First-principles data

[TPSS] TaZrN2 in No. 174, on the lattice of TaVN2: electronic DOS in a window of about ±0.4 eV centered on the Fermi energy = 0.308 states/eV per atom
[optB88-vdW] Mn2AsBr in No. 156: average volume per atom = 22.7 Å³/atom
[MS2] AuPb4 in No. 227: average volume per atom = 31.3 Å³/atom
[DFT (PBEsol)] ordered Cd0.5Zn0.5Se in No. 156: frequency of the lowest Γ-point optical mode (negative values denote imaginary frequencies) = 39.87 cm⁻¹
[DFT (LDA)] L12 PdCu3 in Pm-3m: formation enthalpy = -0.09 eV/atom
[PET-MAD-S 1.6 (machine-learned potential)] eta2-AlCu, +1.2% biaxial strain in the (100) plane: average volume per atom = 13.9 Å³/atom; vs expt.: unstrained AlCu (C2/m): volume 14.03 Å³/atom (diffraction)
[MACE-MPA-0 (machine-learned potential)] HfSiC2 in No. 156: average volume per atom = 13.3 Å³/atom
[DFT (PBE)] Ga3SbN4 in No. 38, on the lattice of Ga3AlN4: electronic DOS in a window of about ±0.2 eV centered on the Fermi energy = 0.270 states/eV per atom
[DFT (r2SCAN)] 1:2 ordered perovskite barium zinc tantalate: crystal density = 7.895 g/cm³, average distance from each atom to its closest neighbor = 2.168 Å, cell parameter a = 5.790 Å, lattice constant c = 7.123 Å, Zn-site bond length averaged over the 6 nearest neighbours = 2.136 Å; vs expt.: density 7.944 g/cm³ (hexagonal perovskite, ceramic, X-ray density), a = 5.787, c = 7.087 Å (hexagonal perovskite, ceramic, 298 K)
[DFT (PBEsol)] ordered CoGe0.5Si0.5 in No. 4, +4.5% shear strain between [001] and [010]: elastic strain energy = 7.871 meV/atom, shear stress = 4.953 GPa
[PET-OMat-S (machine-learned potential)] AuSi2Sb2 in No. 15 (remark: doubtful: it relaxed to a cell whose proportions differ from the given one's by over 8%): isotropic shear modulus μ (Hill approximation) = 19.44 GPa, Young's modulus (Voigt–Reuss–Hill average) = 50.62 GPa
[GFN1-xTB (tight binding)] PbGe5C2 in No. 156, at 8 GPa: average volume per atom = 16.8 Å³/atom
[PBE+D3(BJ)] ordered GaSe0.5S0.5 in No. 186, -0.75% biaxial strain in the (0001) plane: direction-averaged hole mass m_h (harmonic mean) = 0.338 m_e, elastic strain energy = 1.185 meV/atom, mean in-plane stress σ_∥ (positive = tensile) = -0.924 GPa
[DFT (r2SCAN)] Cd2FeNi3O8 in No. 166: magnetization M = 0.57 μB per atom
[DFT (r2SCAN)] Cd3BN3 in No. 123: formation enthalpy = 0.06 eV/atom
[DFT (PBEsol)] In3Ga2AlP6 in No. 156, +2.4% biaxial strain in the (0001) plane: cell parameter a = 4.100 Å, lattice constant c = 19.42 Å, crystal density = 4.093 g/cm³, average distance from each atom to its closest neighbor = 2.431 Å, minimum distance from Ga to its nearest neighbors = 2.351 Å, longest Ga–neighbour distance in the first coordination sphere = 2.467 Å
[DFT (r2SCAN)] ordered Mg0.5Zn0.5GeO3 in No. 146, on the lattice of MgZnSn2O6: direction-averaged hole mass m_h (harmonic mean) = 1.947 m_e, isotropic shear modulus μ (Hill approximation) = 36.98 GPa, Young's modulus (Voigt–Reuss–Hill average) = 76.95 GPa, elastic stiffness constant C11 = 198.6 GPa, elastic stiffness constant C12 = 71.96 GPa
[DFT (PBE)] RhCo in No. 187, -2% biaxial strain in the (0001) plane: electronic DOS in a window of about ±0.2 eV centered on the Fermi energy = 1.058 states/eV per atom, average Fermi velocity = 3.750 10⁵ m/s, spin polarisation near the Fermi level = -26.04 %, highest spin magnetic moment among all atomic sites = 1.984 μB, elastic strain energy = 16.59 meV/atom, mean in-plane stress σ_∥ (positive = tensile) = -10.28 GPa
[PET-OMat-S (machine-learned potential)] CoPd in No. 166, +0.75% uniaxial strain along [0001]: elastic strain energy = 0.622 meV/atom, axial stress under uniaxial loading (tensile positive) = 1.963 GPa
[DFT (PBEsol)] VNbP2 in No. 156, at 6 GPa: electronic DOS in a window of about ±0.2 eV centered on the Fermi energy = 0.656 states/eV per atom
[DFT (LDA)] InCuO in No. 67: formation enthalpy = -0.60 eV/atom
[PET-OMat-S (machine-learned potential)] ordered CdSe0.5Te0.5 in No. 156: average volume per atom = 33.1 Å³/atom
[PBEsol0] InGaAlAs3 in No. 156, -0.75% uniaxial strain along [11-20]: theoretical minimum direct band gap = 1.219 eV
[DFT (PBEsol)] WSbBi in No. 31: electronic DOS in a window of about ±0.2 eV centered on the Fermi energy = 0.527 states/eV per atom
[PET-OMAD-S (machine-learned potential)] lead scandium tantalate in No. 123, at 8 GPa: average volume per atom = 12.7 Å³/atom
[HSE03] B5AlN6 in No. 157: theoretical minimum direct band gap = 6.239 eV
[GLLB-SC] Hf2GeSiO8 in Cmm2, +3.6% shear strain between [001] and [100]: direction-averaged hole mass m_h (harmonic mean) = 2.410 m_e
[r2SCAN+rVV10] SnSi3CGe3 in No. 8, +2.4% uniaxial strain along [001]: elastic strain energy = 5.771 meV/atom, axial stress under uniaxial loading (tensile positive) = 3.916 GPa
[PBE+D3(BJ)] NbMo2ReS8 in Imm2, +1.5% biaxial strain in the (010) plane, other dimensions held: elastic strain energy = 6.289 meV/atom, mean in-plane stress σ_∥ (positive = tensile) = 3.990 GPa
[DFT (PBEsol)] Fe6AlBiN2 in Fm-3m: magnetization M = 1.06 μB per atom
[LAK] LuTaO4 in P-4m2 (remark: doubtful): average electron effective mass = 0.78 m_e
[PBEsol+D3(BJ)] SbSeI in Pnma, +1% uniaxial strain along [100], other dimensions held (remark: doubtful): direction-averaged hole mass m_h (harmonic mean) = 0.614 m_e